At the RPBE level, the (001) surface of ReRh2Pt (space group P4mm) (remark: on the Rh side of (001), nearest to Rh) shows a RPBE energy barrier for dissociative chemisorption of N2(g) of 0.87 eV, a DFT-RPBE N2 dissociation barrier relative to the adsorbed molecule of 1.27 eV, a N2 dissociation TS energy (RPBE) of 0.87 eV and a RPBE energy of N2 fragments coadsorbed on neighboring sites of 0.36 eV.
At the r2SCAN level, the (101) surface of BaNiAs (space group Pnma) (no spin) shows a specific surface energy of 0.7 J/m2.
At the r²SCAN+rVV10 level, orthorhombic CuK2NbSe4 (space group #70) shows a formation energy per atom of -1.1 eV atom⁻¹.
According to r2SCAN, cubic CuInMg2 (space group #225) has a ρ of 5.05 g/cc, a ΔE vs. competing phases of 103 meV per atom, an E_coh of 2.46 eV atom⁻¹ and an electronic DOS g(E_F) of 0.31 per eV per atom.
At the PBEsol level, AlC2Zr3 MAX phase shows a formation energy per atom of -0.8 eV atom⁻¹.
At the r²SCAN+rVV10 level, cubic Au3TaTe4 (space group #215) shows an atomic volume of 30 Å^3/atom.
At the rev-vdW-DF2 level, CsRbO (space group R-3m) shows a total magnetic moment per atom of 0.0 Bohr magnetons per atom.
At the r2SCAN level, tetragonal AlNaSe2 (space group #140) shows an atomic volume of 23 Å^3/atom. Experimentally, AlNaSe2 (C2/c) has a volume of 24.88 Å³/atom (diffraction).
At the r²SCAN+rVV10 level, cubic Pd3Te4Th (space group #223) shows a total magnetic moment per atom of 0.0 Bohr magnetons per atom.
At the PBEsol level, Pt on H on 2-plane Si on GaAs(110) shows a log10 of the gap-state density at midgap of 13.72 per eV and cm² and a work of separation of 2.85 J/m2.
According to RPBE, the (001) surface of HfPd2 (space group I4/mmm) has a RPBE ΔE_ads(*H) of -0.17 eV, a ΔE_ads(CO) at the RPBE level of -0.78 eV and a ΔE(*H) − ΔE(*CO) (GGA-RPBE) of 0.61 eV.
At the r2SCAN level, rhombohedral Pd3Rb2Sb (space group #166) shows a total magnetic moment per atom of 0.0 Bohr magnetons per atom.
According to r2SCAN, the (10-10) surface of Ta6C2N (space group P-31m) has a specific surface energy of 3.2 J/m2.
At the r²SCAN+rVV10 level, the (101) surface of CsRb2BN2 (space group I4/mmm) shows a specific surface energy of 0.3 J/m2.
At the HSE06 level, BaLu2NiO5 (space group P4/mbm) shows a calculated energy band gap of 4.3 eV.
According to HSE with spin-orbit coupling, exact exchange interpolated by composition, GaIn3As3P at a strain of −1.2% has a lowest indirect valley (X or L) energy above the direct valley of 0.473 eV.